{"formula": "CsTlF3", "sg": "Fm-3m", "case": "+0.8% biaxial strain in the (110) plane", "xc": "HSE06@PBE", "calculated Eg (direct) [eV]": 3.883}
{"formula": "ReP2", "sg": "P6_3/mmc", "xc": "DFT (PBEsol)", "mean density of states in a window of roughly ±0.2 eV centred on EF [states/eV per atom]": 0.450, "direction-averaged Drude plasma frequency [eV]": 5.711, "basal-plane Drude plasma energy ħω_p [eV]": 5.370, "Drude plasma energy ħω_p along the c axis [eV]": 6.338, "orientation-averaged ρλ product [10⁻¹⁶ Ω m²]": 10.86, "in-plane ρ0 × λ (⊥ c) [10⁻¹⁶ Ω m²]": 12.48}
{"formula": "Se", "sg": "P3_121", "case": "at 1 GPa", "xc": "PBE+D3(BJ)", "volume per atom [Å³ per atom]": 23, "experiment": "Se (P3121) at ambient pressure: volume 26.10 Å³/atom (diffraction)"}
{"formula": "InGaAlN3", "sg": "Cm", "case": "-1.2% uniaxial strain along [100]", "xc": "PET-MAD-S 1.6 (machine-learned potential)", "volume per atom [Å³ per atom]": 12}
{"formula": "InPb", "sg": "C2/m", "xc": "DFT (PBEsol)", "mean density of states in a window of roughly ±0.2 eV centred on EF [states/eV per atom]": 0.457, "mean Fermi velocity ⟨vF⟩ [10⁵ m/s]": 10.72}
{"formula": "Ga4TeSe2S", "sg": "P3m1", "xc": "MACE-MPA-0+D3(BJ) (machine-learned potential)", "lowest q = 0 optical phonon frequency ν_opt (minus sign if imaginary) [cm-1]": 20.20}
{"formula": "InBNSb", "sg": "P3m1", "case": "-1.2% biaxial strain in the (0001) plane", "xc": "PET-MAD-S 1.6 (machine-learned potential)", "remark": "without LO-TO splitting", "top zone-centre optical mode [cm-1]": 874}
{"formula": "alpha-quartz SiO2", "sg": "P3221", "case": "-3% uniaxial strain along [1-100]", "xc": "DFT (PBEsol)", "volume per atom [Å³ per atom]": 13, "experiment": "unstrained SiO2 (P3221): volume 12.56 Å³/atom (298 K, diffraction)"}
{"formula": "Ba4HfZr3O12", "sg": "Im-3m", "xc": "DFT-LDA", "theoretical density [g/cm³]": 6.923, "average nearest-neighbour interatomic distance [angstrom]": 2.244, "a-axis lattice constant [angstrom]": 8.303, "mean distance d_avg of the 6 nearest atoms from the Hf site [angstrom]": 2.064}
{"formula": "BiVO3", "sg": "R3m", "xc": "DFT (PBEsol)", "theoretical density [g/cm³]": 8.353, "average nearest-neighbour interatomic distance [angstrom]": 1.999, "a-axis lattice constant [angstrom]": 5.550, "unit-cell parameter c [angstrom]": 6.885, "mean distance d_avg of the 6 nearest atoms from the V site [angstrom]": 1.980}
{"formula": "Hf3NbN4", "sg": "R-3m", "case": "-3% biaxial strain in the (0001) plane", "xc": "PET-OMAD-S (machine-learned potential)", "volume per atom [Å³ per atom]": 11}
{"formula": "CuLaTe2", "sg": "R-3m", "xc": "DFT (PBEsol)", "calculated bandgap [eV]": 0.5}
{"formula": "TiMo2N3", "sg": "P-6m2", "xc": "BLYP", "remark": "doubtful: it includes the strain energy of another functional's geometry", "configurational energy (P-3m1 ordering taken as zero) [meV/atom]": 13.34}
{"formula": "AuZn", "sg": "Pm-3m", "case": "on the lattice of CuZn", "xc": "DFT (PBEsol)", "elastic modulus C44 [GPa]": 160.0, "νH": 0.419}
{"formula": "PdHfO3", "sg": "R-3", "case": "+3% uniaxial strain along [0001]", "xc": "DFT (PBE)", "volume per atom [Å³ per atom]": 13}
{"formula": "ε-Ag3Sn", "sg": "Pmmn", "xc": "DFT (PBE)", "volume per atom [Å³ per atom]": 19, "experiment": "volume 18.49 Å³/atom (diffraction)"}
{"formula": "Sb2Se3", "sg": "C2/m", "xc": "r²SCAN+rVV10", "calculated Eg (direct) [eV]": 0.789, "experiment": "Sb2Se3 (orthorhombic, Pnma): smallest direct gap 1.17 eV (298 K)"}
{"formula": "MgZn3S4", "sg": "P3m1", "case": "-0.75% biaxial strain in the (0001) plane", "xc": "PET-OMat-S (machine-learned potential)", "lowest q = 0 optical phonon frequency ν_opt (minus sign if imaginary) [cm-1]": 53.51}
{"formula": "Pb2ZrRuO6", "sg": "P4/mmm", "xc": "DFT (PBEsol)", "net spin moment [Bohr magnetons per atom]": 0.1}
{"formula": "Ag3Cu3In2", "sg": "Pmm2", "xc": "revPBE", "calculated bandgap [eV]": 0.0}
{"formula": "Hf3ZrSe8", "sg": "I-42m", "xc": "DFT-LDA", "me* [m₀]": 0.16}
{"formula": "W2CuAl5", "sg": "P4/mmm", "case": "+1.6% biaxial strain in the (110) plane, other dimensions held", "xc": "DFT (PBE)", "remark": "doubtful", "mean density of states in a window of roughly ±0.2 eV centred on EF [states/eV per atom]": 0.130, "mean in-plane stress (negative in compression) [GPa]": 6.055}
{"formula": "In3GaSe4", "sg": "P3m1", "case": "-0.5% biaxial strain in the (0001) plane", "xc": "rev-vdW-DF2", "volume per atom [Å³ per atom]": 29}
{"formula": "PtCu", "sg": "P3m1", "case": "+2.25% biaxial strain in the (0001) plane", "xc": "MEAM (force field)", "E_strain [meV/atom]": 11.41, "mean in-plane stress (negative in compression) [GPa]": 5.619}
{"formula": "NaCl-type BaO", "xc": "HSE06@PBE", "calculated Eg (direct) [eV]": 3.490, "experiment": "smallest direct gap 3.98 eV (NaCl type, single crystal, 2 K, direct gap at X point)"}
{"formula": "Ti2CoSi", "sg": "F-43m", "xc": "DFT (PBE)", "lowest q = 0 optical phonon frequency ν_opt (minus sign if imaginary) [cm-1]": 200.6}
{"formula": "NbWSe3Te", "sg": "P3m1", "case": "+1% biaxial strain in the (0001) plane", "xc": "vdW-DF", "mean density of states in a window of roughly ±0.2 eV centred on EF [states/eV per atom]": 0.532}
{"formula": "SnSi5Ge6", "sg": "Pm", "case": "-1.6% uniaxial strain along [100]", "xc": "GLLB-SC", "direction-averaged hole mass mh (harmonic mean) [m₀]": 0.163}
{"formula": "MgSn2SSe2", "sg": "P-3m1", "xc": "DFT (PBE)", "GH [GPa]": 27.79, "Hill-averaged Young's modulus [GPa]": 71.22, "elastic modulus C11 [GPa]": 87.86, "elastic modulus C12 [GPa]": 35.08, "elastic modulus C13 [GPa]": 40.03, "elastic modulus C33 [GPa]": 82.85}
{"formula": "Y2MnNiO6", "sg": "P-6m2", "xc": "DFT (PBEsol)", "net spin moment [Bohr magnetons per atom]": 0.4, "experiment": "Y2MnNiO6 (P21/c): saturation moment per atom 0.497 μB (polycrystal, 5 K, magnetization up to 5 T)"}
{"formula": "SnGeSi4N8", "sg": "Pm", "xc": "DFT (PBE)", "calculated bandgap [eV]": 3.0}
{"formula": "Al2PBi", "sg": "P3m1", "case": "+1.6% biaxial strain in the (11-20) plane", "xc": "DFT (PBEsol)", "out-of-plane strain normal to (11-20) [%]": -1.187}